Computed values

Compound	Symmetry	Case	Functional	Remark	Result	observed
SnHfSe4	C2/m	-	PBEsol	-	electronic DOS in a window of about ±0.2 eV centered on the Fermi energy 0.263 states/eV per atom	-
WRu	Cmmm	on the lattice of TaRu	r2SCAN	-	electronic DOS in a window of about ±0.2 eV centered on the Fermi energy 0.453 states/eV per atom; average Fermi velocity 4.394 10⁵ m/s; orientationally averaged unscreened plasma frequency 4.199 eV; direction-averaged resistivity scaling figure of merit (ρ_0λ) 15.08 10⁻¹⁶ Ω m²	-
Al3As2Sb	P6_3mc	-	HISS	-	calculated smallest valence-to-conduction band gap at the same k-point 1.732 eV	-
ScSbSe	I4/mmm	on the lattice of ScAsSe	SOGGA11	-	minimum optical phonon frequency ω_min at the Γ point (imaginary modes negative) -62.12 cm-1	-
Cr3Si-type AlMo3	-	-	PET-OMAD-S (machine-learned potential)	-	ν (Hill average) 0.255; isotropic aggregate V_P 6.790 km/s; transverse wave speed c_T in a polycrystalline solid 3.895 km/s; elastic Debye temperature θ_D 523.8 K	-
MoPAs	Cmc2_1	-2.25% biaxial strain parallel to (001), zero out-of-plane strain	BEEF-vdW	-	electronic DOS in a window of about ±0.2 eV centered on the Fermi energy 0.165 states/eV per atom; energy difference ΔE with respect to the unstrained lattice 20.43 meV atom⁻¹; average in-plane stress (σ_xx + σ_yy)/2 (tensile > 0) -9.335 GPa	-
CuPt2Mo4Nb	P-4m2	-	SOGGA11	-	average volume per atom 15.4 Å3/atom	-
Ir7Zr	Fm-3m	-	MACE-MPA-0 (machine-learned potential)	-	isotropic shear modulus μ (Hill approximation) 183.3 GPa; polycrystalline Young's modulus (Hill) 464.8 GPa; elastic stiffness c11 521.9 GPa; elastic stiffness c12 239.8 GPa; elastic stiffness c44 218.4 GPa; ν (Hill average) 0.268	-
MoV	Pm-3m	-	BEEF-vdW	-	average volume per atom 14.5 Å3/atom	-
Pd4NbTi	Cmmm	-	r2SCAN+SOC	-	electronic DOS in a window of about ±0.4 eV centered on the Fermi energy 0.472 states/eV per atom	-
AuCaBaSb	F-43m	-	r2SCAN	-	a 7.918 Å; mass density 6.639 g/cm3; average nearest-neighbor distance ⟨d_NN⟩ 3.428 Å	-
IrCoSi4	R-3m	-	HSE06	-	minimum optical phonon frequency ω_min at the Γ point (imaginary modes negative) 95.40 cm-1	-
IrGe	P2_13	same cell size and shape as CoGe	HSE06	-	calculated VBM–CBM gap 0.00 eV	unstrained IrGe (Pnma): band gap = 0 eV (a metal, no gap)
PtFrH2	Cmcm	-	HSE06	-	formation energy from the elements -0.35 eV/atom	-
Ag8Ni	I4/mmm	-	EAM (force field)	-	isotropic shear modulus μ (Hill approximation) 35.10 GPa; polycrystalline Young's modulus (Hill) 95.31 GPa; elastic stiffness c11 168.8 GPa; elastic stiffness c12 65.86 GPa; elastic stiffness c13 99.32 GPa; elastic stiffness c33 137.5 GPa	-
SnFeRuZr	F-43m	-	PBEsol	-	minimum optical phonon frequency ω_min at the Γ point (imaginary modes negative) 195.2 cm-1	-
BaSr2Ti3O9	P4/mmm	on the lattice of BaSr2Hf3O9	HSE06	-	average nearest-neighbor distance ⟨d_NN⟩ 2.218 Å; average nearest-neighbor distance at the 6-coordinate Ti site 2.069 Å	-
BiNaSeTe	R3m	-	PET-MAD-S 1.6+D3(BJ) (machine-learned potential)	without LO-TO splitting	highest Γ-point phonon frequency 157 cm-1	-
WC-type MoN	P-6m2	-	LDA	-	electronic DOS in a window of about ±0.2 eV centered on the Fermi energy 0.519 states/eV per atom; average Fermi velocity 6.532 10⁵ m/s	-
Co2TiTa3	Fmm2	-	vdW-DF3-opt2	-	electronic DOS in a window of about ±0.4 eV centered on the Fermi energy 1.031 states/eV per atom; mixing enthalpy with respect to I4/mcm Ta2Co and I4/mcm Ti2Co 4.018 meV atom⁻¹	-
K3AgAu2Cl6	C2/m	-	HSE06	doubtful: it includes the strain energy of another functional's geometry	mixing enthalpy with respect to C2/m KAuCl2 and C2/m KAgCl2 -1.589 meV atom⁻¹	-
Zr2NbMoC3	R3m	-	PBEsol	-	formation energy from the elements -0.56 eV/atom	-
ordered In0.4Ga0.4Al0.2As	Imm2	-	evGW0@r2SCAN	-	calculated smallest valence-to-conduction band gap at the same k-point 1.307 eV	-
ordered PdIn0.5Ga0.5	P4/mmm	-	PBEsol	-	electronic DOS in a window of about ±0.2 eV centered on the Fermi energy 0.382 states/eV per atom; average Fermi velocity 7.594 10⁵ m/s; isotropic shear modulus μ (Hill approximation) 37.03 GPa; polycrystalline Young's modulus (Hill) 102.3 GPa; elastic stiffness c11 178.1 GPa; elastic stiffness c12 130.5 GPa	-